Simulation summary

Q: What does r²SCAN give for ordered In0.25Ga0.25Al0.5P [P3m1, #156]?
A: The minimum optical phonon frequency ω_min at the Γ point (imaginary modes negative) is 57.54 cm-1.

Task: estimate the LDA result for HfPt2Se6 [P-3m1].
Answer: density of states within about 0.2 eV of the Fermi energy 0.141 states/eV per atom

Task: estimate the r²SCAN result for rock salt LiI (at 2 gigapascals).
Answer: a-axis lattice constant 5.847 Å, density 4.448 g/cm3, mean NN distance 2.923 Å, minimum first-shell distance around Li 2.923 Å, maximum distance from Li to its first-shell neighbors 2.923 Å and ΔV/V0 -7.229 %
Experiment gives LiI (Fm-3m) at ambient pressure a = 6.012 Å (300 K) and a density of 4.08 g/cm³ (298 K, Eu-activated).

Task: estimate the r²SCAN result for Co5Ni2SiGe3 [P-6m2, #187] (at 12 gigapascals).
Answer: density of states within about 0.4 eV of the Fermi energy 0.611 states/eV per atom, spin polarization near the Fermi level -25.79 % and maximum spin magnetic moment on a single atom 1.128 Bohr magnetons

Q: What does MACE-MPA-0 (machine-learned potential) give for NaMg14V [P-6m2] (+1.6% biaxial strain in the (0001) plane, other dimensions held)?
A: The elastic strain energy is 2.897 meV/atom and the average in-plane normal stress (+ tensile, − compressive) is 1.220 GPa.

Q: What does PBE0 give for Sc2S2Se [I-4m2] (at 6 GPa)?
A: The theoretical direct gap Eg,dir is 1.802 eV.

Q: What does r²SCAN give for kyanite (Al2SiO5) [P-1, #2] (at 1.5 gigapascals)?
A: The maximum distance from Si to its first-shell neighbors is 1.646 Å and the ΔV/V0 is -0.763 %.

Q: What does rev-vdW-DF2 give for Sn2Si6C5Ge3 [P3m1]?
A: The a-axis lattice constant is 3.289 Å, the cell length c is 26.34 Å, the density is 4.602 g/cm3, the mean NN distance is 2.065 Å, the minimum first-shell distance around Si is 1.901 Å and the maximum distance from Si to its first-shell neighbors is 2.436 Å.

Task: estimate the vdW-DF-C09 result for ordered Ba0.5Sr0.5Zr0.5Ti0.5O3 [Pmm2, #25] (-1.5% uniaxial deformation along [001]) (remark: doubtful).
Answer: hole effective mass (harmonic mean over directions) 1.204 m0

Task: estimate the r2SCAN+rVV10 result for Fe3Se4 [C2/m] (spins ferromagnetic).
Answer: net magnetization 0.6 μB per atom
In experiments on Fe3Se4 (C2/m), the saturation moment per atom is 0.1286 μB (powder, experimental value quoted from Lambert-Andron 1969).

Task: estimate the PBEsol result for CoNiSi2 [Pmn21, #31] (biaxially strained by -1.5% in the (100) plane, cell otherwise fixed).
Answer: density of states within about 0.2 eV of the Fermi energy 0.337 states/eV per atom

Task: estimate the PBE result for SnSiO4 [Cmmm] (+1% biaxial strain in the (010) plane).
Answer: maximum distance from Si to its first-shell neighbors 1.892 Å and relative change in the (010) interplanar spacing -0.209 %

Q: What does PBEsol give for Pb2TiSnO6 [I4mm, #107] (biaxial ε∥ = +0.8%, (001) plane)?
A: The hole effective mass (harmonic mean over directions) is 0.636 m0, the elastic strain energy is 1.208 meV/atom and the average in-plane normal stress (+ tensile, − compressive) is 2.073 GPa.

Q: What does MACE-MPA-0+D3(BJ) (machine-learned potential) give for Sn2CSiO8 [C2, #5] (remark: doubtful: it relaxed to a cell whose proportions differ from the given one's by over 8%)?
A: The K0 is 20 GPa.

Q: What does PBEsol give for an isolated sheet of FeAu2SiS4?
A: The E_vac − E_VBM is 4.6 eV.

Q: What does r²SCAN give for TiCuAl2 [P4/mmm, #123] (at the lattice parameters of CoCuAl2)?
A: The density of states within about 0.2 eV of the Fermi energy is 0.362 states/eV per atom and the Fermi-surface average of vF is 5.822 10⁵ m/s.